DFT results

| crystal | symmetry | system | theory | remark | result | measured |
|---|---|---|---|---|---|---|
| rhombohedral Ti4CuAl3 (11-20) surface | R3m | 7.1 Å film | r2SCAN meta-GGA | - | DOS within ~0.2 eV of EF 0.872 states/eV per atom | - |
| orthorhombic V4NiGa (100) surface | Cmmm | 3.9 Å film | HSE06 hybrid DFT | doubtful: it includes the strain energy of another functional's geometry | surface formation energy 2.44 J m⁻² | - |
| triclinic La2Y3ScTe6 | P-1 | neutral Sc-on-Y antisite defect (site 1 of 2), 36-atom cell | HSE12s | - | DOS within ~0.4 eV of EF 0.573 states/eV per atom | - |
| tetragonal Ti4BTe2 | I4/m | neutral native B interstitial, 28-atom cell | r2SCAN meta-GGA | - | maximum host-atom displacement 0.504 angstrom | - |
| rhombohedral Fe2Ni5 (11-20) surface | R-3m | 4.9 Å film | GGA-PBEsol | - | DOS within ~0.2 eV of EF 1.496 states/eV per atom; spin polarisation in the vicinity of the Fermi level -72.73 %; maximum local spin moment 2.957 μB | - |
| tetragonal ZrTiPd | P4/mmm | - | GGA-PBEsol | - | DOS within ~0.2 eV of EF 0.745 states/eV per atom; GH 51.16 GPa; E_VRH 137.2 GPa; second-order elastic constant C11 213.8 GPa; second-order elastic constant C12 93.66 GPa; second-order elastic constant C13 128.3 GPa | - |
| γ-GaSe | R3m | Re substituting for Ga (site 1 of 2), 1 in 14 | r²SCAN+D3(BJ) | - | computed widest DOS gap near the Fermi level EF 0.761 eV; computed HOMO-LUMO energy gap ΔEHL 0.761 eV | undoped GaSe (R3m): band gap = 2.0 eV |
| monoclinic MgCo3O6 | C2/m | Co-site Ni (site 1 of 2), 1 in 9 | HSE06 hybrid DFT | - | net spin magnetic moment per cell 2 μB; maximum local spin moment 1.122 μB | - |
| triclinic Mg2Cd2STe3 | P1 | Te-site As (next to 3 Cd and 1 Mg), 1 in 12 | r2SCAN meta-GGA | - | unit-cell parameter a 4.387 angstrom; lattice parameter b 7.739 angstrom; cell parameter along the c axis 7.750 angstrom; mean dopant-site bond length (CN = 4) 2.585 angstrom; ΔV/V (per-atom volumes) -1.463 % | - |
| Pb5SSe4 | I4/m | Sb substituting for Pb (next to 2 S and 4 Se), 1 in 15 | MACE-MPA-0 (machine-learned potential) | - | substitution energy 0.92 eV | - |
| tetragonal Hf4ZrCo5 (110) surface | P4/mmm | 6.6 Å film | GGA-PBEsol | - | work function 4.08 eV | - |
| CaLa2Cu2Al7 | C2/m | neutral Cu-on-La antisite, 36-atom cell | r2SCAN meta-GGA | - | DOS within ~0.4 eV of EF 0.393 states/eV per atom | - |
| trigonal GaAl7P8 | P3m1 | neutral P vacancy (site 4 of 8), 64-atom cell | WC | doubtful: the moment doesn't fit the electron count, so bands are partly filled on this k-mesh | computed widest DOS gap near the Fermi level EF 0.500 eV; computed HOMO-LUMO energy gap ΔEHL 0.000 eV | - |
| monoclinic CdHg4SeSTe3 | Pm | - | GGA-PBEsol | - | E_mix (ref. CdHg4Se2Te3 and CdHg4S2Te3, both R3m) -0.340 meV per atom | - |
| rhombohedral Pb2Cd2S3Se | R-3m | Se-site Te, 1 in 4 | DFT-LDA | - | substitution energy 0.65 eV | - |
| monoclinic LiH2N | C2/c | nanosheet, 2 layers | HSE06+D3 | - | valence band maximum below the vacuum level 5.19 eV | - |
| cubic GdPd4In | F-43m | - | r2SCAN meta-GGA | - | ΔHf -0.68 eV atom⁻¹ | - |
| orthorhombic Pd3B | Pnma | Pd-site Pt (13-fold site), 1 in 24 | r2SCAN meta-GGA | - | unit-cell parameter a 5.481 angstrom; lattice parameter b 7.655 angstrom; cell parameter along the c axis 4.856 angstrom; mean dopant-site bond length (CN = 2) 2.127 angstrom; ΔV/V (per-atom volumes) 0.198 % | - |
| Rh4CuZn3 | I4/mmm | neutral Zn vacancy (site 2 of 2), 32-atom cell | r2SCAN meta-GGA | - | DOS within ~0.4 eV of EF 1.114 states/eV per atom | - |
| rhombohedral MgSnF6 | R-3 | Sn-site Bi, 1 in 4 | DSH | - | computed HOMO-LUMO energy gap ΔEHL 4.870 eV; net spin magnetic moment per cell 1 μB | - |
| trigonal NbW2MoCo8 | P3m1 | neutral Mo-on-W antisite defect (next to 12 Co, 1 Nb and 3 W), 36-atom cell | r2SCAN meta-GGA | - | mean outward relaxation of the nearest neighbours around the defect 0.002 angstrom; maximum host-atom displacement 0.014 angstrom | - |
| Hf3Ge | P1 | neutral Hf interstitial, 32-atom cell, Ge-rich | PET-MAD-S 1.6 (machine-learned potential) | - | defect formation enthalpy ΔHf 5.12 eV | - |
| orthorhombic SrPtAgGa2 | Cmme | Ag-site Cd, 1 in 6 | GGA-PBEsol | - | DOS within ~0.4 eV of EF 0.510 states/eV per atom | - |
| triclinic Si3GeS8 | P1 | - | HSE06+D3(BJ) | doubtful: it includes the strain energy of another functional's geometry | E_mix (ref. SiS2 and GeS2, both P21/c) 0.922 meV per atom | - |